Calculated properties

- Lu3O4Br (P4/mmm), on the lattice of La3O4Br: GGA-PBEsol calculated electronic band gap 1.74 eV
- NbNiSn (F-43m, #216), pressure: 1.5 GPa: GGA-PBEsol min. optical phonon freq. at Γ (imag. as negative) 198.4 cm-1
- ZnAl4P4S (R3m, #160), same cell size and shape as ZnGa4P4S: GGA-PBEsol (remark: without LO-TO splitting) ω_max(Γ) 478 cm-1
- TaNbWAg3 (Pm, #6): r²SCAN ΔE_f 0.48 eV per atom
- ordered MgS0.5Te0.5 (R3m, #160): GGA-PBEsol min. optical phonon freq. at Γ (imag. as negative) 57.66 cm-1, average lattice thermal conductivity at room temperature 9.015 W/mK, κ_lat ⊥ c at room temperature 10.14 W/mK, lattice thermal conductivity κ_L along c at room temperature 6.757 W/mK, κ_l,avg (300 K, no isotope scattering) 9.407 W/mK
- InSeS (P21/c, #14): r²SCAN hole effective mass (harmonic mean over directions) 0.972 m0
- NbPd2P2 (P-3m1, #164): AM05 mean atomic volume 15.3 Å³ per atom
- CaSnTe2 (P4/mmm, #123): DFT-LDA mean atomic volume 30.5 Å³ per atom
- Pd2InF8 (C2/m, #12), uniaxial strain ∥ [010]: -1%: GGA-PBEsol min. optical phonon freq. at Γ (imag. as negative) 55.85 cm-1
- LuAl2GaN4 (Pmm2, #25): r²SCAN static dielectric constant κ 9.6
- Zr4C3O (Cmmm, #65), same cell size and shape as Ti4C3O: GGA-PBEsol resistivity ρ at 300 K 8.8 μΩ-cm
- Si3CGe2 (I-4m2, #119), uniaxial strain ∥ [110]: -3.6%, transverse dimensions constant: optPBE-vdW calculated electronic band gap 0.00 eV
- CdHgS2 (P3m1), -1.2% biaxial strain in the (0001) plane: PET-OMat-S (machine-learned potential) ΔE vs. the undeformed cell 2.088 meV per atom, average in-plane stress (σ_xx + σ_yy)/2 (tensile > 0) -1.054 GPa
- Zn4S2SeTe (P3m1, #156): GGA-PBEsol (remark: without LO-TO splitting) ω_max(Γ) 328 cm-1
- HfNbO4 (I-4m2, #119), pressure: 8 GPa: GGA-PBEsol mean density of states in a window of roughly ±0.2 eV centred on E_F 0.687 states/eV per atom, free-carrier plasma energy averaged over all directions 2.530 eV, bare in-plane plasma frequency ω_p,ab 2.942 eV, intraband plasma energy for polarisation parallel to the c axis 1.374 eV, mean ρ_0 × λ over crystal directions 16.22 10⁻¹⁶ Ω m², product of resistivity and electron mean free path in the ab plane 12.53 10⁻¹⁶ Ω m²
- Mg2Y2ZnAu3 (I4mm, #107): r²SCAN (remark: without LO-TO splitting) ω_max(Γ) 234 cm-1
- YNbO4 (P21/c): SevenNet-0 (machine-learned potential) mean atomic volume 13.6 Å³ per atom [experiment: YNbO4 (C2/c): volume 12.22 Å³/atom (diffraction)]
- Cu3Co4Ge2 (P-3m1, #164): HISS magnetization M 0.87 μB/atom
- CaSc2Au3 (P4/mmm, #123): r²SCAN+rVV10 ΔE_f -0.85 eV per atom
- Ga2Al2In3P7 (Imm2, #44): r²SCAN+D4 (remark: doubtful: it includes the strain energy of another functional's geometry) ΔE_f -0.50 eV per atom
- Y2NBi (P4/nmm, #129), -1% biaxial strain parallel to (110): HSE mean atomic volume 22.8 Å³ per atom
- Ti2MoSb (P4/mmm, #123): MACE-MPA-0 (machine-learned potential) G_Hill 47.55 GPa, E_VRH 126.8 GPa, elastic stiffness c11 215.6 GPa, elastic stiffness c12 105.5 GPa, elastic stiffness c13 82.80 GPa, elastic stiffness c33 180.0 GPa
- SrNi3ZnAl (P2/m, #10): r²SCAN+SOC mean density of states in a window of roughly ±0.2 eV centred on E_F 0.552 states/eV per atom
- CoPdAu2In (P3m1, #156): HSE (remark: not the ground state) mean density of states in a window of roughly ±0.2 eV centred on E_F 0.366 states/eV per atom, electron spin polarization in an energy window around E_F -19.78 %, maximum site-projected spin moment 2.145 Bohr magnetons
- MnFeNiGa (Imm2): r²SCAN magnetization M 1.03 μB/atom [experiment: MnFeNiGa (F-43m): saturation moment per atom 0.8625 μB (5 K, SQUID magnetometry)]
- NaBaSeF (P4/nmm, #129): N12 ΔE_f -2.28 eV per atom
- KRhF6 (R-3, #148), pressure: 10 GPa: r²SCAN calculated electronic band gap 0.00 eV
- Na3Ta2BiO9 (P-3m1, #164): HSE mean atomic volume 12.7 Å³ per atom
- In3GaAs3Sb (Pm, #6): PET-OMat-S (machine-learned potential) (remark: without LO-TO splitting) ω_max(Γ) 210 cm-1
- zinc-blende boron phosphide, uniaxial strain ∥ [110]: +1%: r²SCAN+D3(BJ)-ATM ΔE vs. the undeformed cell 1.436 meV per atom, σ_uniaxial (tensile > 0) 3.947 GPa
- MgTiAg4 (Cmmm, #65): r²SCAN theoretical density 8.147 g cm⁻³, average distance from each atom to its closest neighbor 2.808 angstrom, a 4.806 angstrom, lattice parameter b 8.849 angstrom, c lattice constant 4.827 angstrom, ⟨d⟩ from the Ag site to its 10 NNs 2.852 angstrom
- strontium aluminate (Fd-3m, #227): r²SCAN+rVV10 hole effective mass (harmonic mean over directions) 1.993 m0